DFT results

Experimentally, AgIO3 (Pca21) has a band gap of 3.4 eV (approximate value). AM05 gives AgIO3 [Pca21] a calculated VBM–CBM gap of 2.27 eV.

r²SCANh predicts that RbBa2P5O15 [Pc, monoclinic] has a calculated VBM–CBM gap of 6.92 eV.

In experiments on SrTe (Fm-3m), the smallest direct gap is 3.6 eV (optical spectroscopy). DFT-HSE06 predicts that rock-salt SrTe [Fm-3m, cubic] has a calculated VBM–CBM gap of 2.47 eV.

In experiments on CsI (Pm-3m), the band gap is 6.2 eV. RPBE gives CsCl-type CsI a calculated VBM–CBM gap of 3.64 eV.